compound	space group	case	method	calculated band gap [eV]	experimental value
Se2SrTe	P-42_1m	-	HSE06	1.79	-
AgS2Sc	I-42d	-	r²SCAN	2.02	-
PSU	P4/nmm	-	r²SCAN	0.00	band gap = 0 eV (a metal, no gap)
As2GeIn2P2Zn	Fmm2	(1+1) SL	CAM-B3LYP	3.30	-
SiTi2	I4/mcm	-	HSE06	0.00	-
AsTe	Fm-3m	-	PBEsol	0.00	-
rock salt mercury sulfide	Fm-3m	-	PBEsol	0.00	HgS (α (trigonal)): band gap = 2.0 eV
Cu2In2PdPtZr2	Pmmm	(2+2) SL	AM05	0.00	-
MnB (manganese monoboride)	I4_1/amd	-	HSE12	0.00	MnB (Pnma): band gap = 0 eV (a metal, no gap)
Al3CoNi2PtRu	R3m	(1+1) SL	HISS	0.00	-
BiGaSe	C2/m	-	HSEsol	0.78	-
fluorite-type In2Pt	-	-	HSE06	0.00	-
In2Rh	Fm-3m	-	HSE06	0.00	-
MoPt2	I4/mmm	-	optB88-vdW	0.00	-
AuNiPtZn	P4/mmm	(1+1) SL	rSCAN	0.00	-
tetragonal IrTi	-	-	TPSS	0.00	IrTi (phase not stated): band gap = 0 eV (a metal, no gap)
AsPZn	I2_12_12_1	-	vdW-DF3-opt2	0.42	-
Cu2AlGaS4	I-4	1 + 1 superlattice	r²SCAN	1.72	-
SnPbO2	Pm	1 + 1 superlattice	HSE06	2.29	-
CdN4NiSn2	I-4	(1+1) SL	HSE06	0.00	-
Cu2Ni2RhTi	Imm2	(1+1) SL	HISS	0.00	-
GaNiV6	Pm-3	(1+1) SL	PBEsol+DMFT	0.00	-
zinc blende gallium bismuthide	-	-	HSE06	0.00	-
In2LaPd2Sc	P-3m1	-	vdW-DF2	0.00	-
CrFeSi2	Fm-3m	-	PBEsol+DMFT	0.00	-
MgCoNiIn	F-43m	-	r²SCAN	0.00	-
AlFe2GaMn4	Pmmm	(1+1) SL	HSE06	0.00	-
Co4GeMn2Si	P4/mmm	(1+1) SL	mBEEF	0.00	-
LaZrCo2Ge2	P-3m1	-	PBEsol+DMFT	0.00	-
C3Nb2Ti2	C2/m	-	LDA	0.00	-
Pb2Sr	P-3m1	-	HSE12s	0.00	-
CaSSeY	P4/mmm	(3+3) SL	r²SCAN	0.00	-